DFT results

## K2InGaCl6 [Fm-3m, #225]
SevenNet-0 (machine-learned potential) results
heat of formation: -1.44 eV atom⁻¹

## SnGeSi2O8 [Pmmm, #47], uniaxial ε_[010] = +2.4%, ε_⊥ = 0
DFT-LDA results
average electron effective mass: 0.28 m_e

## Sn3GeO8 [Immm], +0.75% uniaxial strain along [010]
PET-MAD-S 1.6 (machine-learned potential) results
energy relative to the unstrained structure: 0.701 meV atom⁻¹
longitudinal stress in uniaxial tension (+) or compression (−): 2.554 GPa

## Zn2SSe [P-4m2], +2% biaxial strain in the (001) plane
LAK results
cell volume per atom: 22.3 Å^3/atom

## HfZrW2Mo2 [Imm2, #44]
r2SCAN meta-GGA results
heat of formation: -0.16 eV atom⁻¹

## WS2, sheet
DFT (PBE) results
electron affinity χ: 3.69 eV

## Fe4PtNi3 [C2/m]
EAM (force field) results
Voigt–Reuss–Hill shear modulus: 49.97 GPa
isotropic Young's modulus in the Voigt–Reuss–Hill (VRH) scheme: 135.6 GPa

## Fe2CoMnNi4 [Pmmm, #47]
DFT (PBEsol) results
near-Fermi-level density of states (DOS, window half-width ≈ 0.2 eV): 0.777 states/eV per atom
spin polarisation near the Fermi level: -43.91 %
largest atomic spin magnetic moment: 3.097 Bohr magnetons

## GaBNP [P-6m2, #187], at 1 gigapascals
PBE+D3(BJ) results
cell volume per atom: 14.9 Å^3/atom

## SrLaGaO4 (strontium lanthanum gallate) [I4mm, #107], -1% axial strain in the [110] direction
DFT (PBEsol) results
remark: without LO-TO splitting
maximum zone-center phonon frequency (no LO-TO splitting): 666 1/cm
experiment: unstrained SrLaGaO4 (alloy, I4/mmm): highest zone-centre phonon = 663.2 cm⁻¹ (300 K, infrared reflectance fit)

## InAgSi2O6 [I-42m, #121], at 4 gigapascals
PW91 results
calculated electronic band gap: 0.18 eV

## wurtzite magnesium oxide, ε_biax = -1% in the (10-10) plane
PET-OMAD-S (machine-learned potential) results
min. optical phonon freq. at Γ (imag. as negative): 185.2 1/cm